MgZnO2 (R-3m), (0001) plane strained biaxially by -3%; GGA-PBEsol; static k value: 13.9
V3O4 (Fd-3m), (001) plane strained biaxially by -1.2%; AM05; density of states within about 0.4 eV of the Fermi energy: 0.870 states/eV per atom; degree of spin polarisation around E_F: 59.35 %; max. atomic spin moment m_s: 2.166 μ_B
lonsdaleite (carbon) (P63/mmc), (0001) plane strained biaxially by -2%; rSCAN; V/N: 5.4 Å³ per atom; vs experimental value: unstrained C (P63/mmc): volume 5.56 Å³/atom (diffraction)
AlBN2 (P-6m2), P = 0.5 GPa; MS2; electron band mass: 0.75 m₀
beryllium (P63/mmc), (0001) plane strained biaxially by -1.6%; PET-MAD-S 1.6 (machine-learned potential) (remark: without LO-TO splitting); highest Γ-point phonon frequency: 664 cm^-1
HfCrC (P3m1); r²SCAN; magnetic moment per atom: 0.53 μB per atom
cubic perovskite SrTaO3 (Pm-3m); optB88-vdW; bulk modulus B: 190 GPa
WMoS3Se (P3m1), (0001) plane strained biaxially by -1%; GFN1-xTB (tight binding) (remark: doubtful: it relaxed to a cell whose proportions differ from the given one's by over 8%); theoretical band gap: 0.90 eV
SnGe2S3 (P-3m1); GGA-PBE; calculated density: 4.624 g/cc; mean nearest-neighbor separation: 2.760 Å; a-axis length: 3.928 Å; cell parameter along the c axis: 9.676 Å; average nearest-neighbor distance at the 6-coordinate S site: 2.785 Å
PdSn4 (Ccce), same cell size and shape as AuSn4; DFT-LDA; mean nearest-neighbor separation: 2.796 Å; average nearest-neighbor distance at the 8-coordinate Pd site: 2.800 Å
MgCd3Zn2S6 (P3m1), (0001) plane strained biaxially by -2%; GGA-PBE; electron band mass: 0.16 m₀
Hf2ZrC3 (Cmcm); GGA-PBE; a-axis length: 4.672 Å; lattice parameter b: 14.02 Å; cell parameter along the c axis: 4.673 Å; calculated density: 10.51 g/cc; mean nearest-neighbor separation: 2.330 Å; minimum first-shell distance around C: 2.327 Å
Zn2SSe (P3m1); SevenNet-l3i5 (machine-learned potential); V/N: 22.0 Å³ per atom
CoCdB2 (Amm2), P = 7.5 GPa; DFT-LDA; density of states within about 0.2 eV of the Fermi energy: 0.511 states/eV per atom; average Fermi velocity: 3.085 10⁵ m/s
GeSiCSn (Cm), P = 5 GPa; GGA-PBEsol; density of states within about 0.2 eV of the Fermi energy: 0.325 states/eV per atom
Zr2Ni2ZnGe (Amm2), -2% uniaxial strain along [010]; MACE-MPA-0 (machine-learned potential); E_strained − E_unstrained: 3.565 meV atom⁻¹; σ (uniaxial, tension positive): -3.767 GPa